Computed values

Crystal	Space group	Case	Theory	Remark	Result	observed
Y4SiSe3	I4/mmm	-	DFT (r2SCAN)	-	density 5.30 g/cm³; energy above competing phases -2 meV/atom; cohesive energy 5.43 eV/atom; states at Fermi level 0.34 per eV per atom	-
LuFe2ScO6	P3	-	Boltzmann equation in r2SCAN	without scattering by spins	ratio of the best direction's lattice thermal conductivity to the worst's at 300 K by the Boltzmann equation in r2SCAN 1.03; lattice thermal conductivity in its worst direction at 300 K by the Boltzmann equation in r2SCAN 6.72 W/(m K); mean lattice thermal conductivity at 300 K by the Boltzmann equation in r2SCAN 6.79 W/(m K)	-
NdCd6	P4/mmm	-	the Hubbard-I limit (on PBEsol, with multiplets scaled to measurement)	-	f ion's valence in the Hubbard-I limit 3; energy to bring an electron from the filled bands into the f shell, in the Hubbard-I limit 2.0 eV	-
Na5AsS4Br2	Amm2	(111) surface plane	r2SCAN+rVV10	-	surface energy 0.4 J/m2	-
RuAgSn4	I422	-	r2SCAN+rVV10	-	volume 21 Å³/atom	-
AgSnF6	P-1	-	HSEsol	-	volume 15 Å³/atom	volume 14.73 Å³/atom (diffraction)
TiSnO4	Cmmm	-	DFT (r2SCAN)	-	bulk modulus 221 GPa	-
HgZn2Te3	Cc	-	AMSET without the carriers' screening of phonons (r2SCAN's bands fitted to HSE06's, with spin-orbit coupling)	-	Seebeck coefficient with 10¹⁹ electrons per cm³ at 900 K by AMSET -155 μV/K; rate at which polar phonons scatter electrons in the pure crystal at 900 K 81.5 per ps	-
Ra3Mo2O9	R-3c	-	DFT (r2SCAN)	-	calculated band gap 3.1 eV	-
TiV2C2	R-3m	-	DFT (r2SCAN)	-	bulk modulus 237 GPa	-
LiYPtSn	F-43m	-	r2SCAN+rVV10, harmonic	-	root-mean-square displacement of Sn along one axis at 298 K by r2SCAN with dispersion forces 0.0731 Å	-
Y3RuAl3Si2	P-62m	gap: HSE06	r2SCAN, with independent particles	-	thickness for an optical density of 3 at 193 nm 48 nm; film's refractive index n at 193 nm 1.37; film's extinction coefficient k at 193 nm 2.26	-